Computed values

PBEsol+DMFT run on WNbAs₂P₂ in Cm finished: max. long-lived d moment (PM state) = 0.080 Bohr magnetons, maximum equal-time d-shell moment = 1.710 Bohr magnetons, m*/m_band = 1.038
MACE-MPA-0 (machine-learned potential) run on La₆Sc₂SO in Fm3̄m finished: G_Hill = 26.48 GPa, aggregate Young's modulus Y (VRH) = 67.90 GPa, max. Γ phonon freq. (computed cell) = 290.1 1/cm, Poisson's ratio ν_H in the Hill approximation = 0.282, longitudinal wave speed c_L in a polycrystal = 4.023 km/s, isotropic aggregate V_S = 2.217 km/s
DFT (LDA) run on LuZnPO in R-3m finished: E_form = -2.0 eV per atom
HISS run on ordered Ge₀.₂₅Si₀.₇₅ in P2/m finished: calculated band gap = 1.0 eV
r²SCAN+D3(BJ) run on zirconium niobium tantalum sulfide ZrNb₂TaS₈ in P3m1 (remark: without LO-TO splitting) finished: top zone-centre optical mode = 399 1/cm
DFT-PBEsol run on SrLiSb in P-6m2 finished: frequency of the lowest Γ-point optical mode (negative values denote imaginary frequencies) = 87.29 1/cm
TM run on ordered Ba₀.₂₅Sr₀.₇₅O in Cmmm finished: cell volume per atom = 18 A^3/atom
DFT-PBEsol run on LiZn2GaS4 in I-42m (remark: without LO-TO splitting) finished: top zone-centre optical mode = 403 1/cm
DFT (r2SCAN) run on In2Ga3AsBi4 in R3m, on the lattice of In2Ga3AsSb4 finished: average nearest-neighbor distance ⟨d_NN⟩ = 2.634 angstrom, average distance from the Bi site to its 4 nearest neighbors = 2.721 angstrom
PET-MAD-S 1.6 (machine-learned potential) run on Al₂BNP₂ in Cm, fixed Ga₂BNP₂ cell finished: frequency of the lowest Γ-point optical mode (negative values denote imaginary frequencies) = 203.3 1/cm
OFR2 run on Sc4BiSb3Se4 in I4mm finished: E_form = -1.2 eV per atom
DFT (r2SCAN) run on GaAlB3N5 in R3m (remark: without LO-TO splitting) finished: top zone-centre optical mode = 1237 1/cm
HISS run on CsRbSn2O3 in R-3m, -2.4% biaxial strain in the (10-10) plane, other dimensions held finished: calculated minimum direct band gap = 1.847 eV, total energy per atom referenced to zero strain = 6.167 meV per atom, average in-plane stress (σ_xx + σ_yy)/2 (tensile > 0) = -1.768 GPa
DFT (r2SCAN) run on La-Au-Co compound LaAuCo₂ in R3m (remark: without LO-TO splitting) finished: top zone-centre optical mode = 261 1/cm
MACE-MPA-0 (machine-learned potential) run on Zr-Ir-Rh-Zn compound Zr₃IrRh₂Zn₃ in P6̄2m finished: C44 = 53.97 GPa, Poisson's ratio ν_H in the Hill approximation = 0.397, longitudinal wave speed c_L in a polycrystal = 4.223 km/s, isotropic aggregate V_S = 1.747 km/s, Θ_D (elastic) = 227.9 K
LAK run on V-Mo compound VMo₃ in Immm finished: cell volume per atom = 16 A^3/atom
PET-OMat-S (machine-learned potential) run on barium gallium arsenide BaGa₂As₂ in R3̄m finished: cell volume per atom = 27 A^3/atom; vs measured: BaGa2As2 (P21/c): volume = 25.62 Å³/atom (200 K, diffraction)
DFT-PBEsol run on Be₄Se₃O in P4̄3m, uniaxially strained by -2% along [110] (remark: without LO-TO splitting) finished: top zone-centre optical mode = 656 1/cm
DFT (r2SCAN) run on Cs₂ZnCl₃F₂ in Amm2 finished: density of electronic states g(E) within roughly 0.4 eV on either side of the Fermi level = 1.107 states/eV per atom, max. Γ phonon freq. (computed cell) = 406.3 1/cm
r²SCAN-L run on fluorite-type cobalt disilicide, uniaxially strained by -2% along [111] finished: density of electronic states g(E) within roughly 0.2 eV on either side of the Fermi level = 0.343 states/eV per atom, average v_F = 7.360 10⁵ m/s, total energy per atom referenced to zero strain = 4.390 meV per atom, uniaxial stress (+ tensile, − compressive) = -5.226 GPa
HISS run on RbK2InCl4 in P2/m, -1.5% biaxial strain in the (001) plane finished: calculated minimum direct band gap = 4.666 eV
MS1 run on ordered Cd₀.₈Mg₀.₂S in I4̄m2 (remark: doubtful: it includes the strain energy of another functional's geometry) finished: E_form = -0.8 eV per atom
r²SCAN+D3(BJ)-ATM run on vanadium copper carbide V₂Cu₂C in R3̄m, fixed V₂Pd₂C cell finished: density of electronic states g(E) within roughly 0.2 eV on either side of the Fermi level = 0.775 states/eV per atom
PET-OMat-S (machine-learned potential) run on Mn2CoZn in P4mm, +1.5% biaxial strain in the (100) plane (remark: without LO-TO splitting) finished: top zone-centre optical mode = 241 1/cm